DFT results

InGaMgO₄ in R3m | MACE-MPA-0 (machine-learned potential) | formation energy: -2.15 eV per atom
TiCu in R3̄m | LDA | formation energy: 0.09 eV per atom [observed: TiCu (P4/nmm): formation enthalpy = -19.2 kJ/mol, or -0.0995 eV/atom (powder, high-temperature calorimetry)]
CdHg₄Se₅ in Imm2 | SevenNet-l3i5 (machine-learned potential) | formation energy: -0.29 eV per atom
Hf₃C₂ in P6₃/mmc | MACE-MPA-0 (machine-learned potential) | formation energy: -0.77 eV per atom